First-principles data

formula	symmetry	theory	remark	result	experimental value
LaTh3Co2C4H2	C2, monoclinic	r2SCAN	the magnetic order is undecided	largest atomic moment 1.70 μB; magnetisation 0.06 T; size of the spin polarisation at Fermi level 17 %; lead of parallel spins over the best other order -80 meV per magnetic atom	-
Mo3Fe3CH2	Fd-3m, cubic	r2SCAN	-	largest atomic moment 2.65 μB; magnetisation 0.98 T; size of the spin polarisation at Fermi level 34 %; lead of parallel spins over the best other order 39 meV per magnetic atom	-
iron(III) oxyhydroxide	R3m, rhombohedral	r2SCAN+U	-	largest atomic moment 3.97 μB; magnetisation 0.00 T; lead of parallel spins over the best other order -38 meV per magnetic atom	FeO(OH) (Pnma): ordered moment = 3.64 μB (for Fe, 64.8 K, neutron powder diffraction); FeO(OH) (goethite, Pnma): saturation magnetisation = 0.0025 T (weak moment from uncompensated spins at vacancies)
La2Ni5Sc3	P63/mmc, hexagonal	r2SCAN	-	largest atomic moment 0.12 μB; magnetisation 0.01 T; size of the spin polarisation at Fermi level 8 %; lead of parallel spins over the best other order 6 meV per magnetic atom	-
GeMn3Ni4	P4/mmm, tetragonal	r2SCAN	the magnetic order is undecided	largest atomic moment 3.77 μB; magnetisation 1.68 T; size of the spin polarisation at Fermi level 8 %	-
La2S6TiW	P-1, triclinic	r2SCAN+rVV10	-	largest atomic moment 0.31 μB; magnetisation 0.00 T; size of the spin polarisation at Fermi level 0.00 %; lead of parallel spins over the best other order -8 meV per magnetic atom	-
CoPt2Te4	P3m1	r2SCAN+rVV10	-	largest atomic moment 2.16 μB; size of the spin polarisation at Fermi level 19 %	-
CrNi2Ga2	P4/nmm	r2SCAN	-	largest atomic moment 2.80 μB; magnetisation 0.00 T; size of the spin polarisation at Fermi level 0.00 %; lead of parallel spins over the best other order -287 meV per magnetic atom	-
CFe2GeSc	Cmcm, orthorhombic	r2SCAN	-	largest atomic moment 1.79 μB; magnetisation 0.00 T; size of the spin polarisation at Fermi level 0.00 %; lead of parallel spins over the best other order -144.8 meV per magnetic atom	-
CuO3Pr	R-3c, rhombohedral	r2SCAN+U	4f moments left out	largest atomic moment 0.80 μB; magnetisation 0.00 T; lead of parallel spins over the best other order -195 meV per magnetic atom	-
AlCrO2	R-3m, rhombohedral	r2SCAN	-	largest atomic moment 2.87 μB; magnetisation 0.00 T; size of the spin polarisation at Fermi level 0.00 %; lead of parallel spins over the best other order -429 meV per magnetic atom	-
Ba2MoO4	I4/mmm, tetragonal	r2SCAN	-	largest atomic moment 0.91 μB; magnetisation 0.00 T; size of the spin polarisation at Fermi level 0.00 %; lead of parallel spins over the best other order -59 meV per magnetic atom	-